Task: estimate the GGA-PBE result for ScAlSi₂O₇ [C2, #5] (remark: without LO-TO splitting).
Answer: highest optical phonon frequency at Γ 1063 cm⁻¹

Q: What does PBE+D3(BJ) give for ZrVS₂Se₂ [Pm, #6] (uniaxially strained by +2% along [001])?
A: The DOS near EF (about ±0.2 eV) is 0.473 states/eV per atom, the spin polarization around the Fermi energy is 78.23 %, the maximum spin magnetic moment on a single atom is 1.096 μB, the energy relative to the unstrained structure is 2.557 meV atom⁻¹ and the longitudinal stress in uniaxial tension (+) or compression (−) is 2.125 GPa.

Task: estimate the HSE06@PBE result for a sheet of ZrS2.
Answer: E_vac − E_VBM 7.0 eV

Task: estimate the r2SCAN meta-GGA result for Pb₂ZnO₃ [C2/m, #12].
Answer: ΔHf -1.3 eV/atom

Q: What does PET-MAD-S 1.6 (machine-learned potential) give for WC-type NbN [P-6m2] (remark: without LO-TO splitting)?
A: The highest optical phonon frequency at Γ is 514 cm⁻¹.

Task: estimate the SevenNet-0 (machine-learned potential) result for TiMn₂ Laves phase (biaxial ε∥ = -1%, (0001) plane).
Answer: cell volume per atom 13 Å^3/atom
As measured, unstrained TiMn2 (P63/mmc) has a volume of 13.27 Å³/atom (diffraction).

Task: estimate the GGA-PBEsol result for ZrTaGe₂ [Pmmm, #47].
Answer: cell volume per atom 17 Å^3/atom

Task: estimate the HSE06 hybrid DFT result for tetradymite-type Sb₂SeTe₂ (under biaxial strain of +1.6% in the (0001) plane, other dimensions fixed).
Answer: computed band gap 0.0 eV
Measurements on unstrained Sb2SeTe2 (R-3m) find a band gap of 0.34 eV (296 K, optical transmission).

Task: estimate the GGA-PBEsol result for Li₂CuSn [F4̄3m, #216] (remark: without LO-TO splitting).
Answer: highest optical phonon frequency at Γ 394 cm⁻¹

Task: estimate the GGA-PBE result for hexagonal cesium magnesium chloride (biaxial ε∥ = -0.5%, (0001) plane) (remark: without LO-TO splitting).
Answer: highest optical phonon frequency at Γ 362 cm⁻¹

Task: estimate the optB86b-vdW result for Ni₂HgSe₃ [P3̄m1, #164].
Answer: DOS near EF (about ±0.4 eV) 0.305 states/eV per atom

Task: estimate the GGA-PBE result for Hg₂ZnTe₃ [C2, #5].
Answer: electron effective mass m* 0.23 mₑ

Task: estimate the GGA-PBEsol result for NiAl₂ [P3̄m1, #164].
Answer: c-axis resistivity–mean free path product 8.874 10⁻¹⁶ Ω m²

Task: estimate the GFN1-xTB (tight binding) result for InGaAlAs₃ [Cm, #8] (uniaxially strained by -1% along [001]).
Answer: energy relative to the unstrained structure 0.300 meV atom⁻¹ and longitudinal stress in uniaxial tension (+) or compression (−) -0.406 GPa

Task: estimate the GGA-PBE result for YIn₂Al₂N₅ [Cm, #8] (uniaxially strained by -1% along [010]).
Answer: cell volume per atom 14 Å^3/atom

Task: estimate the GGA-PBEsol result for K2SbNbO6 [P4/mmm].
Answer: cell volume per atom 13 Å^3/atom

Task: estimate the r2SCAN meta-GGA result for ScAlNb2O8 [C222].
Answer: longest Sc–X distance (X = first-shell neighbor) 2.107 Å

Q: What does GGA-PBEsol give for BaPbTi2O6 [Fm-3m] (at 4 GPa)?
A: The computed band gap is 1.8 eV.

Task: estimate the GGA-PBEsol result for IrCo₃GeSi₃ [R3, #146] (remark: without LO-TO splitting).
Answer: highest optical phonon frequency at Γ 409 cm⁻¹

Q: What does rev-vdW-DF2 give for CuGe₂SnO₅ [P3m1, #156] (biaxial ε∥ = +0.5%, (0001) plane)?
A: The εzz (z normal to the (0001) plane) is -0.596 %.

Task: estimate the GGA-PBEsol result for PtNi₂ [I4/mmm, #139] (uniaxially strained by +1.6% along [110]).
Answer: DOS near EF (about ±0.2 eV) 1.644 states/eV per atom, avg. Fermi velocity vF 2.752 10⁵ m/s, spin polarization around the Fermi energy -69.13 % and maximum spin magnetic moment on a single atom 0.733 μB

Task: estimate the MACE-MPA-0 (machine-learned potential) result for Na₂TaNbO₆ [C2/c, #15].
Answer: ΔHf -2.6 eV/atom

Q: What does r²SCAN+D3(BJ) give for InGaSe₂ [R3m, #160] (uniaxially strained by +4.5% along [11̄00])?
A: The lowest optical phonon frequency at Γ (imaginary shown as negative) is 51.16 cm⁻¹.

Task: estimate the SevenNet-l3i5 (machine-learned potential) result for layered perovskite Sr2RuO4 [I4/mmm] (-2.4% biaxial strain in the (001) plane).
Answer: energy relative to the unstrained structure 9.980 meV atom⁻¹ and average in-plane stress (tensile positive) -5.257 GPa

Q: What does GFN1-xTB (tight binding) give for Pb₃SnSeTe₃ [P4/mmm, #123] (uniaxially strained by -0.5% along [110])?
A: The energy relative to the unstrained structure is 0.720 meV atom⁻¹ and the longitudinal stress in uniaxial tension (+) or compression (−) is -1.654 GPa.

Task: estimate the HSE03 result for Ca₂FeNbO₆ [P4/mmm, #123].
Answer: maximum spin magnetic moment on a single atom 4.246 μB

Q: What does WC give for Pb₃Zr₂SnO₉ [Pm, #6] (remark: doubtful)?
A: The hole effective mass (harmonic mean over directions) is 0.773 mₑ.

Q: What does PBEsol+D3 give for In₄SeS₃ [P1, #1] (under biaxial strain of +1.5% in the (001) plane, other dimensions fixed)?
A: The hole effective mass (harmonic mean over directions) is 0.372 mₑ.

Task: estimate the GGA-PBEsol result for WNb₂Mo₃Co₇ [R3m, #160] (biaxial ε∥ = +1.5%, (112̄0) plane).
Answer: DOS near EF (about ±0.4 eV) 1.212 states/eV per atom, spin polarization around the Fermi energy -6.48 %, maximum spin magnetic moment on a single atom 1.018 μB, energy relative to the unstrained structure 9.207 meV atom⁻¹ and average in-plane stress (tensile positive) 7.561 GPa

Task: estimate the PBE0@PBE result for LiSbS2 [R-3m].
Answer: computed band gap 2.0 eV

Task: estimate the Stillinger-Weber (force field) result for a 2D form of MoSe₂ (molybdenum diselenide) (+1.2% in-plane uniaxial strain perpendicular to the shortest lattice vector).
Answer: lowest optical phonon frequency at Γ (imaginary shown as negative) 166.5 cm⁻¹

Q: What does GGA-PBEsol give for HfZr₃WC₅ [R3m, #160] (uniaxially strained by +1.5% along [112̄0])?
A: The cell volume per atom is 12 Å^3/atom.